When SbNO2Cl6 (Cmmm) is calculated with SevenNet-l3i5+D3(BJ) (machine-learned potential) (remark: without LO-TO splitting), the highest Γ-point phonon frequency is 2409 cm^-1. When 2H-copper aluminum oxide (P63/mmc) (+1% isotropic strain within the (10-10) plane) is calculated with HSE06 (remark: doubtful), the directional harmonic mean hole mass ⟨1/m_h*⟩⁻¹ is 3.308 mₑ. Measurements on unstrained CuAlO2 (delafossite 3R, R-3m) find a hole mass of 0.9 m_e (single crystal, in the basal plane, 300 K, ARPES). When hexagonal Cd3S2Se (P63mc) (at 2 GPa) is calculated with evGW@r2SCAN, the calculated lowest direct band-gap energy E_dir is 2.093 eV and the median optical transition energy E_med is 6.922 eV. When tetragonal MgAu2SiS4 (I-42m) is calculated with PBEsol+U, the average volume per atom is 21 Å³ per atom. We ran WC on α-silver gallium oxide and found that its calculated VBM–CBM gap is 0.6 eV. Experiment gives it a band gap of 2.5 eV (3-layer polytype, powder, diffuse reflectance). When cubic silver tetracyanoborate (P-43m) is calculated with r2SCAN, the calculated VBM–CBM gap is 4.5 eV. We ran PET-OMat-S+D3(BJ) (machine-learned potential) on Cd4Zn3S6Se (R3m) and found that its average volume per atom is 23 Å³ per atom. We ran r2SCAN on zinc blende SiSn (+0.75% isotropic strain within the (111) plane) and found that its electron effective mass is 0.14 mₑ. We ran optPBE-vdW on orthorhombic lutetium chloride (Pmmn) and found that its calculated lowest direct band-gap energy E_dir is 3.795 eV. When rhombohedral V5W2 (R-3m) is calculated with PBEsol (remark: without LO-TO splitting), the highest Γ-point phonon frequency is 285 cm^-1. We ran HSE06 on CsBe4As3 (P4/mmm) (-1.5% uniaxial strain along [001]) and found that its calculated lowest direct band-gap energy E_dir is 1.332 eV, its directional harmonic mean hole mass ⟨1/m_h*⟩⁻¹ is 0.270 mₑ, its E_strain is 0.957 meV per atom and its stress along the uniaxial loading direction (positive for tension) is -1.079 GPa. When rhombohedral Hf3Co8Cu (R3m) is calculated with PBEsol, the average volume per atom is 12 Å³ per atom. We ran PBEsol on CaPdGa (P21/c) and found that its θ_D from elastic constants is 271.2 K. When C16H10O4S10 (P-1) is calculated with TPSSh, the calculated VBM–CBM gap is 1.3 eV. We ran r2SCAN+rVV10 on monoclinic HfRe2S3Se2Te (Cm) (biaxially strained by -2.4% in the (001) plane, cell otherwise fixed) and found that its calculated lowest direct band-gap energy E_dir is 1.038 eV. When EuNi2In2 (C2/m) is calculated with PBEsol, the mean density of states in a window of roughly ±0.2 eV centred on E_F is 1.337 states/eV per atom, the spin polarisation near the Fermi level is 54.03 %, the G_VRH is 29.54 GPa, the E_Hill is 78.53 GPa, the maximum site-projected spin moment is 6.691 Bohr magnetons and the ν_VRH is 0.329. We ran rVV10 on orthorhombic ZnSnO2 (Imma) and found that its formation enthalpy is -1.3 eV atom⁻¹. We ran HSE06 on trigonal CsAlAsH (P3m1) (+0.8% isotropic strain within the (0001) plane) and found that its out-of-plane strain normal to (0001) is -0.587 %. We ran optB88-vdW on trigonal AlP2N3 (P-3m1) and found that its mean density of states in a window of roughly ±0.4 eV centred on E_F is 0.181 states/eV per atom. When tetragonal WV2CN2 (I4/mmm) is calculated with HSE06, the formation enthalpy is -0.5 eV atom⁻¹. When Ti4CrMoCo2 (P4/mmm) is calculated with MS-B86bl, the net magnetic moment μ is 0.4 μB/atom. We ran SevenNet-0 (machine-learned potential) on hexagonal La2LuScO6 (P-6m2) and found that its K_0 is 112 GPa. When TiVS2Se2 (P-6m2) is calculated with rVV10, the K_0 is 45 GPa. When CsCl-type barium sulfide (at 6 GPa) is calculated with HSE06, the calculated VBM–CBM gap is 2.3 eV. Experiment gives BaS (rock salt, Fm-3m) at ambient pressure a band gap of 3.8 eV.